Calculated properties

Mo5W in P-3m1, #164 was studied in AM05, where its density of states within about 0.2 eV of the Fermi level equals 0.627 states/eV per atom.
Within rVV10, C14H14Cl2N2O4Pt in C2/c, #15 (at 3 GPa) is found to have a volume of 9.4 Å³/atom. Experimentally, C14H14Cl2N2O4Pt (C2/c) at ambient pressure has a volume of 10.99 Å³/atom (150 K, diffraction).
Within PBEsol, Hg2Ba in Imma, #74 is found to have a density of states within about 0.4 eV of the Fermi level of 0.687 states/eV per atom.
Al2Sn2O7 in C2/c was studied in revTPSS, where its mean electron effective mass equals 0.34 m_e.